Computed values

SevenNet-0 (machine-learned potential) gives SiO2 (P6322) a V/N of 16.3 Å³/atom. Experimentally, SiO2 (P3121) has a volume of 12.58 Å³/atom (diffraction).